DFT-PBEsol gives tetragonal Ga4Sr (space group No. 139) a phonon-limited resistivity at 300 K along the best direction of 14.25 μΩ cm, a ratio of the highest to the lowest resistivity by direction of 2.78, a phonon-limited resistivity at 77 K by Ziman's formula of 3.48 μΩ cm, a rise of the phonon-limited resistivity with temperature at 300 K of 0.35 % per K, a Drude lifetime of the electrons at 300 K of 12.1 fs and a plasma energy in PBEsol of 4.72 eV. r²SCAN+rVV10, for the best-conducting or the mean polarisation predicts that orthorhombic SnNa4Sb3 (space group No. 38) has an energy of the lowest plasmon for the best-conducting or the mean polarisation of 1.38 eV. DFT-PBE predicts that NiAs-type magnesium telluride has a magnetic moment of 0.00 μB/atom. DFT-r2SCAN predicts that VMoP2 (space group P-6m2) has a phonon-limited resistivity at 300 K along the best direction in r2SCAN of 13.73 μΩ cm, a ratio of the highest to the lowest resistivity by direction in r2SCAN of 1.54, a phonon-limited resistivity at 77 K by Ziman's formula in r2SCAN of 1.33 μΩ cm, a rise of the phonon-limited resistivity with temperature at 300 K in r2SCAN of 0.42 % per K, a Drude lifetime of the electrons at 300 K in r2SCAN of 14.7 fs and a plasma energy in r2SCAN of 4.31 eV. DFT-r2SCAN predicts that BaBeAlI7 (space group P1) has a magnetic moment of 0.00 μB/atom. DFT-r2SCAN gives orthorhombic Sn4InMg (space group No. 47) a volume of 26.2 Å³/atom. DFT-r2SCAN predicts that LuRhPdGe2 (space group I-4m2) has a volume of 17.3 Å³/atom. an independent-particle absorption spectrum (r²SCAN+rVV10, shifted to HSE06's gap) predicts that ScGaOBr2 (space group Cmcm) has a birefringence at 589 nm of 0.050, a refractive index at 589 nm of 2.28 and a calculated height of the onset of absorption above the band gap of 0.27 eV. DFT-HSE06 predicts that orthorhombic Y2O2(CO3) (yttrium dioxycarbonate) (space group No. 63) has a static dielectric constant of 12.2. DFT-PBEsol gives tetragonal ZrScPS (space group No. 123) a logarithmic mean energy of the phonons that couple of 18.0 meV, a London penetration depth without defects of 40 nm, a coherence length without defects of 141 nm, a spread of the superconducting gap over the Fermi surface of 57 % and a product of λ and the phonons' mean square energy of 322 meV². r²SCAN with independent particles and vdW-DF3-opt2's gap, where absorption reaches 1 per μm gives SrSnSeS (space group I-4m2) (remark: by direct transitions alone, 0.05 eV above the indirect gap) a photon energy at which absorption reaches 1 per μm of 0.90 eV. DFT-HSE06 predicts that monoclinic LaRa2I2Br5 (space group No. 11) has a calculated least direct gap of 3.93 eV. DFT-r2SCAN gives hexagonal Pd3Mn3Si2As (space group No. 189) a root-mean-square Fermi velocity of 4.69 10⁵ m/s and an excess of the majority spin's squared plasma frequency over the minority's of 8.0 eV². DFT-r2SCAN gives monoclinic Pd2Ca5 (space group No. 15) a volume of 30.1 Å³/atom. DFT-PBEsol gives NbPtAu (space group Pmmn) a density of 16.59 g/cm³ and a states at Fermi level of 0.45 per eV per atom. DFT-r2SCAN gives cubic SrBa3Li4F12 (space group No. 229) a static dielectric constant of 15.9. DFT-HSE06 gives rhombohedral MgB2H6 (space group No. 148) a calculated band gap of 5.52 eV. In experiments on WO3 (P21/c), the band gap is 2.75 eV (crystalline). DFT-HSE06 predicts that WO3 (space group P63) has a calculated band gap of 3.64 eV. Experiment gives HgO (yellow, Pnma) a formation enthalpy of -90.21 kJ/mol (298 K). optB86b-vdW predicts that rock-salt mercury monoxide (space group No. 225) has a formation energy of -0.26 eV/atom. r²SCAN+rVV10 predicts that tetragonal TlNaF4 (space group No. 123) has a magnetic moment of 0.00 μB/atom. DFT-r2SCAN predicts that orthorhombic GaNiY (space group No. 62) has a volume of 17.8 Å³/atom. DFT-HSE06 predicts that KLaSnSe3 (space group Pnma) has a magnetic moment of 0.00 μB/atom. DFT-r2SCAN gives β-strontium carbodiimide a density-of-states mass of the electrons of 0.593 mₑ, an electron mass in the lightest direction of 0.53 mₑ, an electron mass in the heaviest direction of 0.762 mₑ, a least vertical distance from the electrons' band to the next, near its edge of 3.41 eV, a density-of-states mass of the holes of 2.323 mₑ and a hole mass in the lightest direction of 0.648 mₑ. In the lab, PON (alloy, I-42d) shows a formation enthalpy of -371.7 kJ/mol, or -1.284 eV/atom (298 K, high-temperature solution calorimetry in sodium molybdate melt). DFT-HSE06 gives orthorhombic PON (phosphoryl nitride) (space group No. 19) a formation energy of -1.20 eV/atom.